Computed values

With r²SCAN, we obtain for ilmenite-type MgGeO₃ (R3̄) a lattice thermal conductivity along a at 300 K by the Boltzmann equation in r2SCAN of 18.24 W/(m K), a lattice thermal conductivity along b at 300 K by the Boltzmann equation in r2SCAN of 18.24 W/(m K), a lattice thermal conductivity along c at 300 K by the Boltzmann equation in r2SCAN of 14.46 W/(m K), a free path beyond which half of the heat is carried at 300 K by the Boltzmann equation in r2SCAN of 68.4 nm, a mean lattice thermal conductivity with one isotope of each element at 300 K by the Boltzmann equation in r2SCAN of 17.44 W/(m K) and a share of the heat-carrying phonons' scattering that is by four-phonon collisions at 300 K by the Boltzmann equation in r2SCAN of 3.0 %.
Calculations on tilasite (CaMg(AsO₄)F) with r²SCAN yield a lattice thermal conductivity along a at 300 K by the Boltzmann equation in r2SCAN of 2.62 W/(m K), a lattice thermal conductivity along b at 300 K by the Boltzmann equation in r2SCAN of 2.29 W/(m K), a lattice thermal conductivity along c at 300 K by the Boltzmann equation in r2SCAN of 2.23 W/(m K), a free path beyond which half of the heat is carried at 300 K by the Boltzmann equation in r2SCAN of 3.6 nm, a mean lattice thermal conductivity with one isotope of each element at 300 K by the Boltzmann equation in r2SCAN of 2.45 W/(m K) and a share of the heat-carrying phonons' scattering that is by four-phonon collisions at 300 K by the Boltzmann equation in r2SCAN of 16.0 %.
Calculations on cotunnite-type BaH₂ with r²SCAN yield a lattice thermal conductivity along a at 300 K by the Boltzmann equation in r2SCAN of 5.21 W/(m K), a lattice thermal conductivity along b at 300 K by the Boltzmann equation in r2SCAN of 5.78 W/(m K), a lattice thermal conductivity along c at 300 K by the Boltzmann equation in r2SCAN of 5.40 W/(m K), a free path beyond which half of the heat is carried at 300 K by the Boltzmann equation in r2SCAN of 22.6 nm, a mean lattice thermal conductivity with one isotope of each element at 300 K by the Boltzmann equation in r2SCAN of 5.52 W/(m K) and a share of the heat-carrying phonons' scattering that is by four-phonon collisions at 300 K by the Boltzmann equation in r2SCAN of 7.0 %.
Calculations on MgGe2O5 (Cmcm) with r²SCAN yield a lattice thermal conductivity along a at 300 K by the Boltzmann equation in r2SCAN of 6.21 W/(m K), a lattice thermal conductivity along b at 300 K by the Boltzmann equation in r2SCAN of 6.87 W/(m K), a lattice thermal conductivity along c at 300 K by the Boltzmann equation in r2SCAN of 7.02 W/(m K), a free path beyond which half of the heat is carried at 300 K by the Boltzmann equation in r2SCAN of 50.1 nm, a mean lattice thermal conductivity with one isotope of each element at 300 K by the Boltzmann equation in r2SCAN of 6.75 W/(m K) and a share of the heat-carrying phonons' scattering that is by four-phonon collisions at 300 K by the Boltzmann equation in r2SCAN of 9.4 %.
As measured, TeO2 (paratellurite, P41212) has a thermal conductivity of 3 W/(m K) (in the basal plane) and a thermal conductivity of 3 W/(m K) (single crystal). With r²SCAN, we obtain for gamma-TeO₂ (P2₁2₁2₁) a lattice thermal conductivity along a at 300 K by the Boltzmann equation in r2SCAN of 2.92 W/(m K), a lattice thermal conductivity along b at 300 K by the Boltzmann equation in r2SCAN of 2.33 W/(m K), a lattice thermal conductivity along c at 300 K by the Boltzmann equation in r2SCAN of 2.36 W/(m K), a free path beyond which half of the heat is carried at 300 K by the Boltzmann equation in r2SCAN of 22.5 nm, a mean lattice thermal conductivity with one isotope of each element at 300 K by the Boltzmann equation in r2SCAN of 2.55 W/(m K) and a share of the heat-carrying phonons' scattering that is by four-phonon collisions at 300 K by the Boltzmann equation in r2SCAN of 11.1 %.
With r2SCAN+rVV10, we obtain for Sb₂TeCl (R3̄m) a lattice thermal conductivity along a at 300 K by the Boltzmann equation in r2SCAN of 2.33 W/(m K), a lattice thermal conductivity along b at 300 K by the Boltzmann equation in r2SCAN of 2.33 W/(m K), a lattice thermal conductivity along c at 300 K by the Boltzmann equation in r2SCAN of 0.42 W/(m K), a free path beyond which half of the heat is carried at 300 K by the Boltzmann equation in r2SCAN of 11.3 nm, a mean lattice thermal conductivity with one isotope of each element at 300 K by the Boltzmann equation in r2SCAN of 1.70 W/(m K) and a share of the heat-carrying phonons' scattering that is by four-phonon collisions at 300 K by the Boltzmann equation in r2SCAN of 12.7 %.
With r²SCAN, we obtain for NaYS₂ (R3̄m) a lattice thermal conductivity along a at 300 K by the Boltzmann equation in r2SCAN of 5.90 W/(m K), a lattice thermal conductivity along b at 300 K by the Boltzmann equation in r2SCAN of 5.90 W/(m K), a lattice thermal conductivity along c at 300 K by the Boltzmann equation in r2SCAN of 2.41 W/(m K), a free path beyond which half of the heat is carried at 300 K by the Boltzmann equation in r2SCAN of 17.6 nm, a mean lattice thermal conductivity with one isotope of each element at 300 K by the Boltzmann equation in r2SCAN of 4.76 W/(m K) and a share of the heat-carrying phonons' scattering that is by four-phonon collisions at 300 K by the Boltzmann equation in r2SCAN of 12.0 %.
As measured, CuGaS2 (I-42d) has a thermal conductivity of 9.3 W/(m K) (295 K). With r²SCAN, we obtain for chalcopyrite CuGaS₂ (I4̄2d) a lattice thermal conductivity along a at 300 K by the Boltzmann equation in r2SCAN of 10.66 W/(m K), a lattice thermal conductivity along b at 300 K by the Boltzmann equation in r2SCAN of 10.66 W/(m K), a lattice thermal conductivity along c at 300 K by the Boltzmann equation in r2SCAN of 12.01 W/(m K), a free path beyond which half of the heat is carried at 300 K by the Boltzmann equation in r2SCAN of 220.4 nm, a mean lattice thermal conductivity with one isotope of each element at 300 K by the Boltzmann equation in r2SCAN of 11.18 W/(m K) and a share of the heat-carrying phonons' scattering that is by four-phonon collisions at 300 K by the Boltzmann equation in r2SCAN of 13.1 %.
Experimentally, LiTaO3 (R3c) has a thermal conductivity of 4.4 W/(m K) (298 K) and a thermal conductivity of 4.04 W/(m K) (single crystal, manufacturer's value). With r²SCAN, we obtain for ferroelectric LiTaO₃ a lattice thermal conductivity along a at 300 K by the Boltzmann equation in r2SCAN of 5.93 W/(m K), a lattice thermal conductivity along b at 300 K by the Boltzmann equation in r2SCAN of 5.93 W/(m K), a lattice thermal conductivity along c at 300 K by the Boltzmann equation in r2SCAN of 8.26 W/(m K), a free path beyond which half of the heat is carried at 300 K by the Boltzmann equation in r2SCAN of 20.1 nm, a mean lattice thermal conductivity with one isotope of each element at 300 K by the Boltzmann equation in r2SCAN of 6.72 W/(m K) and a share of the heat-carrying phonons' scattering that is by four-phonon collisions at 300 K by the Boltzmann equation in r2SCAN of 7.0 %.
Calculations on In₂(CN₂)₃ (R3̄c) with r²SCAN yield a lattice thermal conductivity along a at 300 K by the Boltzmann equation in r2SCAN of 3.34 W/(m K), a lattice thermal conductivity along b at 300 K by the Boltzmann equation in r2SCAN of 3.34 W/(m K), a lattice thermal conductivity along c at 300 K by the Boltzmann equation in r2SCAN of 6.67 W/(m K), a free path beyond which half of the heat is carried at 300 K by the Boltzmann equation in r2SCAN of 22.4 nm, a mean lattice thermal conductivity with one isotope of each element at 300 K by the Boltzmann equation in r2SCAN of 4.45 W/(m K) and a share of the heat-carrying phonons' scattering that is by four-phonon collisions at 300 K by the Boltzmann equation in r2SCAN of 33.3 %.
Calculations on Ca3MoO6 (R-3) with r²SCAN yield a lattice thermal conductivity along a at 300 K by the Boltzmann equation in r2SCAN of 6.75 W/(m K), a lattice thermal conductivity along b at 300 K by the Boltzmann equation in r2SCAN of 6.75 W/(m K), a lattice thermal conductivity along c at 300 K by the Boltzmann equation in r2SCAN of 6.00 W/(m K), a free path beyond which half of the heat is carried at 300 K by the Boltzmann equation in r2SCAN of 47.9 nm, a mean lattice thermal conductivity with one isotope of each element at 300 K by the Boltzmann equation in r2SCAN of 6.56 W/(m K) and a share of the heat-carrying phonons' scattering that is by four-phonon collisions at 300 K by the Boltzmann equation in r2SCAN of 3.3 %.
Calculations on HgCd₃Te₄ (P4̄3m) with r2SCAN+rVV10 yield a lattice thermal conductivity along a at 300 K by the Boltzmann equation in r2SCAN of 1.24 W/(m K), a lattice thermal conductivity along b at 300 K by the Boltzmann equation in r2SCAN of 1.24 W/(m K), a lattice thermal conductivity along c at 300 K by the Boltzmann equation in r2SCAN of 1.24 W/(m K), a free path beyond which half of the heat is carried at 300 K by the Boltzmann equation in r2SCAN of 14.3 nm, a mean lattice thermal conductivity with one isotope of each element at 300 K by the Boltzmann equation in r2SCAN of 1.25 W/(m K) and a share of the heat-carrying phonons' scattering that is by four-phonon collisions at 300 K by the Boltzmann equation in r2SCAN of 37.0 %.
Calculations on SrCaMgP2 (Cmc21) with r2SCAN+rVV10 yield a lattice thermal conductivity along a at 300 K by the Boltzmann equation in r2SCAN of 4.44 W/(m K), a lattice thermal conductivity along b at 300 K by the Boltzmann equation in r2SCAN of 2.59 W/(m K), a lattice thermal conductivity along c at 300 K by the Boltzmann equation in r2SCAN of 3.32 W/(m K), a free path beyond which half of the heat is carried at 300 K by the Boltzmann equation in r2SCAN of 36.5 nm, a mean lattice thermal conductivity with one isotope of each element at 300 K by the Boltzmann equation in r2SCAN of 3.49 W/(m K) and a share of the heat-carrying phonons' scattering that is by four-phonon collisions at 300 K by the Boltzmann equation in r2SCAN of 5.1 %.
Calculations on ZrMoN₂ (Pnma) with r²SCAN (remark: without scattering by electrons; metallic, and in good metals electrons carry most of the heat; the lattice part leaves out scattering by electrons, so may be too high) yield a lattice thermal conductivity along a at 300 K by the Boltzmann equation in r2SCAN of 12.53 W/(m K), a lattice thermal conductivity along b at 300 K by the Boltzmann equation in r2SCAN of 19.48 W/(m K), a lattice thermal conductivity along c at 300 K by the Boltzmann equation in r2SCAN of 12.62 W/(m K), a mean lattice thermal conductivity with one isotope of each element at 300 K by the Boltzmann equation in r2SCAN of 16.47 W/(m K) and a lattice thermal conductivity in its best direction at 300 K by the Boltzmann equation in r2SCAN of 19.48 W/(m K).
With r²SCAN, we obtain for B1 YN a lattice thermal conductivity along a at 300 K by the Boltzmann equation in r2SCAN of 21.22 W/(m K), a lattice thermal conductivity along b at 300 K by the Boltzmann equation in r2SCAN of 21.22 W/(m K), a lattice thermal conductivity along c at 300 K by the Boltzmann equation in r2SCAN of 21.22 W/(m K), a free path beyond which half of the heat is carried at 300 K by the Boltzmann equation in r2SCAN of 36.2 nm, a mean lattice thermal conductivity with one isotope of each element at 300 K by the Boltzmann equation in r2SCAN of 21.23 W/(m K) and a share of the heat-carrying phonons' scattering that is by four-phonon collisions at 300 K by the Boltzmann equation in r2SCAN of 7.7 %.
With r2SCAN+rVV10, we obtain for NaMn₃I₈ (R3̄m) (remark: without scattering by electrons or spins; metallic, and in good metals electrons carry most of the heat; the lattice part leaves out scattering by electrons, so may be too high) a lattice thermal conductivity along a at 300 K by the Boltzmann equation in r2SCAN of 1.17 W/(m K), a lattice thermal conductivity along b at 300 K by the Boltzmann equation in r2SCAN of 1.17 W/(m K), a lattice thermal conductivity along c at 300 K by the Boltzmann equation in r2SCAN of 0.41 W/(m K), a mean lattice thermal conductivity with one isotope of each element at 300 K by the Boltzmann equation in r2SCAN of 0.92 W/(m K) and a lattice thermal conductivity in its best direction at 300 K by the Boltzmann equation in r2SCAN of 1.17 W/(m K).